{"compound": "AuAg₃", "space_group": "P-6m2", "method": "DFT (PBEsol)", "atomic volume [Å^3/atom]": 16.8}
{"compound": "LaH₃", "space_group": "Fm-3m", "method": "DFT (PBEsol)", "atomic volume [Å^3/atom]": 10.4}
{"compound": "CsLiClI", "space_group": "R3m", "method": "DFT (PBE)", "atomic volume [Å^3/atom]": 35.4}
{"compound": "Cd₂Mn₂O₇", "space_group": "Fd-3m", "method": "WC", "atomic volume [Å^3/atom]": 10.7}
{"compound": "Al4C2Ge", "space_group": "R3m", "method": "PET-OMat-S (machine-learned potential)", "atomic volume [Å^3/atom]": 14.5}
{"compound": "TiSn₃O₆", "space_group": "P4/mmm", "method": "SevenNet-l3i5 (machine-learned potential)", "atomic volume [Å^3/atom]": 13.1}
{"compound": "ZrTi3V2N6", "space_group": "Pmm2", "system": "-1.6% biaxial strain in the (001) plane", "method": "DFT (PBEsol)", "atomic volume [Å^3/atom]": 9.3}
{"compound": "LaLuO₃", "space_group": "R-3c", "system": "at 4 GPa", "method": "DFT (PBEsol)", "atomic volume [Å^3/atom]": 14.1}
{"compound": "CdSn₂ZnO₄", "space_group": "Pmm2", "system": "at 6 GPa", "method": "r2SCAN+D3(BJ)", "atomic volume [Å^3/atom]": 14.5}
{"compound": "TiTaNbSi₃", "space_group": "I4mm", "method": "DFT (PBE)", "atomic volume [Å^3/atom]": 16.9}
{"compound": "Cd₅S₃Se₂", "space_group": "R3m", "system": "+2% biaxial strain in the (0001) plane", "method": "DFT-LDA", "atomic volume [Å^3/atom]": 26.2}
{"compound": "Ge₃Sn", "space_group": "Fm-3m", "method": "PET-MAD-S 1.6 (machine-learned potential)", "atomic volume [Å^3/atom]": 20.7}
{"compound": "Ti2GeO6", "space_group": "C222", "method": "r2SCAN meta-GGA", "atomic volume [Å^3/atom]": 18.8}
{"compound": "In₂Ga₂SSe₃", "space_group": "P3m1", "system": "+3% biaxial strain in the (0001) plane", "method": "PET-OMat-S+D3(BJ) (machine-learned potential)", "atomic volume [Å^3/atom]": 27.3}
{"compound": "Sn₄SSe₃", "space_group": "P-1", "method": "r2SCAN+rVV10", "remark": "doubtful: the k-mesh, or the interpolation on it, may be too coarse", "atomic volume [Å^3/atom]": 26.3}
{"compound": "Mg₄SSeTe₂", "space_group": "Pm", "system": "at 1.5 GPa", "method": "DFT (PBE)", "atomic volume [Å^3/atom]": 28.3}
{"compound": "MoSi2-type Au₂Al", "system": "-3% uniaxial strain along [001]", "method": "DFT (PBEsol)", "atomic volume [Å^3/atom]": 16.1}
{"compound": "KAs2", "space_group": "Fd-3m", "method": "r2SCAN meta-GGA", "atomic volume [Å^3/atom]": 23.9}
{"compound": "Hf₂Si₄C₃Ge₃", "space_group": "P3m1", "method": "rev-vdW-DF2", "atomic volume [Å^3/atom]": 16.2}
{"compound": "Zr₂Fe", "space_group": "I4/mcm", "system": "+1% uniaxial strain along [100]", "method": "PET-OMat-S (machine-learned potential)", "atomic volume [Å^3/atom]": 18.8, "measured": "unstrained Zr2Fe (I4/mcm): volume = 19.01 Å³/atom (diffraction)"}
{"compound": "Ba₂BiTaO₆", "space_group": "I4/m", "method": "PET-OMAD-S (machine-learned potential)", "atomic volume [Å^3/atom]": 15.6}
{"compound": "Sn₂GeSi", "space_group": "R3m", "system": "-1.2% uniaxial strain along [11-20]", "method": "GFN1-xTB (tight binding)", "atomic volume [Å^3/atom]": 27.6}
{"compound": "SnSi₃", "space_group": "P3m1", "method": "PET-MAD-S 1.6 (machine-learned potential)", "atomic volume [Å^3/atom]": 23.6}
{"compound": "Cu₂Ag₅In₃", "space_group": "Pm", "system": "+1.5% biaxial strain in the (001) plane", "method": "DFT (PBE)", "atomic volume [Å^3/atom]": 19.5}
{"compound": "MgZnO₂", "space_group": "P-4m2", "system": "at 10 GPa", "method": "PET-OMAD-S (machine-learned potential)", "atomic volume [Å^3/atom]": 11.1}
{"compound": "MgCo2O4", "space_group": "Pmmn", "method": "DFT (PBE)", "atomic volume [Å^3/atom]": 9.8}
{"compound": "InGaAlAs3", "space_group": "P3m1", "method": "DFT (PBE)", "atomic volume [Å^3/atom]": 25.7}
{"compound": "Co₂NiSi₆", "space_group": "P-3m1", "system": "+2.4% biaxial strain in the (11-20) plane", "method": "MACE-MPA-0 (machine-learned potential)", "atomic volume [Å^3/atom]": 13.4}
{"compound": "W₃NbS₄Se₄", "space_group": "P-6m2", "method": "GFN1-xTB (tight binding)", "atomic volume [Å^3/atom]": 17.6}
{"compound": "ZnAl₂SiO₆", "space_group": "P-6m2", "system": "at 3 GPa", "method": "revPBE", "atomic volume [Å^3/atom]": 10.3}
{"compound": "ThCr2Si2-type BaCo₂As₂", "space_group": "I4/mmm", "system": "spins alternating (001) planes", "method": "DFT (PBE)", "atomic volume [Å^3/atom]": 19.9}
{"compound": "Sn2HfTiO6", "space_group": "Fm-3m", "method": "SevenNet-0 (machine-learned potential)", "atomic volume [Å^3/atom]": 13.2}